First-principles data

crystal  space group  experiment  method  remark  result
Nb5Mo3  Pmm2  -  r²SCAN  -  electron-phonon coupling constant λ 0.443; electronic mean free path ℓ at 300 K 8.771 nm
full-Heusler ScAu2Al  -  electron–phonon coupling constant = 0.77 (by McMillan's formula, inverted McMillan formula from Tc and the Debye temperature)  PBEsol  doubtful: two programs disagree under PBEsol  electron-phonon coupling constant λ 1.275
Ti4BN3  Pm-3m  -  r²SCAN  -  electron-phonon coupling constant λ 0.632; electronic mean free path ℓ at 300 K 5.655 nm
AuAs  Cmcm  -  r²SCAN  -  electron-phonon coupling constant λ 0.477; electronic mean free path ℓ at 300 K 8.350 nm
cubic Li2PdAl  F-43m  -  PBEsol  -  electron-phonon coupling constant λ 0.355; electronic mean free path ℓ at 300 K 11.82 nm
Hf3Ni  P4/mmm  -  PBEsol  doubtful  electron-phonon coupling constant λ 0.588
cubic TaIr7  Fm-3m  -  r²SCAN  -  electron-phonon coupling constant λ 0.503; electronic mean free path ℓ at 300 K 6.654 nm
TiNbGe4  F222  -  r²SCAN  -  electron-phonon coupling constant λ 0.404; electronic mean free path ℓ at 300 K 9.111 nm